## AlB₂N₂P in I4̄m2
revTPSS results
V/N: 9.4 A^3/atom

## hexagonal close-packed yttrium, at 4 GPa
DFT-PBE results
V/N: 30.1 A^3/atom
experiment: Y (P63/mmc) at ambient pressure: volume 33.79 Å³/atom (diffraction)

## anatase (titanium dioxide)
DFT (LDA) results
V/N: 11.1 A^3/atom
experiment: volume 11.17 Å³/atom (diffraction)

## tin tungstate (SnWO₄) in I4₁md
DFT-PBE results
V/N: 13.8 A^3/atom
experiment: SnWO4 (Pnna): volume 13.65 Å³/atom (diffraction)

## B3 aluminum phosphide
revPBE+D3 results
V/N: 20.4 A^3/atom

## antifluorite lithium selenide
SCAN results
V/N: 18.0 A^3/atom
experiment: volume 18.05 Å³/atom (diffraction)

## Re3Os in Pm-3n
WC results
V/N: 14.7 A^3/atom

## PtCu₃ in Pm3̄m
DFT-PBE results
V/N: 13.0 A^3/atom

## KBiS2 in R-3m
PET-OMat-S (machine-learned potential) results
V/N: 27.8 A^3/atom
experiment: volume 27.18 Å³/atom (293 K, diffraction)

## TaWN in P3m1
DFT-PBEsol results
V/N: 12.6 A^3/atom

## rock-salt strontium oxide
PBE+D3 results
V/N: 17.2 A^3/atom
experiment: volume 17.19 Å³/atom (298 K, diffraction)

## hcp cadmium
DFT-r2SCAN results
V/N: 21.7 A^3/atom
experiment: volume 21.59 Å³/atom (diffraction)

## Hf2CB in R-3m
DFT-PBEsol results
V/N: 12.9 A^3/atom

## CdAgSb in F4̄3m
PET-OMAD-S (machine-learned potential) results
V/N: 23.4 A^3/atom

## boron nitride (BN) in F4̄3m
GFN1-xTB (tight binding) results
V/N: 5.9 A^3/atom
experiment: volume 5.91 Å³/atom (diffraction)

## platinum monogermanide (PtGe) in P6₃/mmc
DFT-PBEsol results
V/N: 16.9 A^3/atom
experiment: PtGe (Pnma): volume 16.08 Å³/atom (diffraction)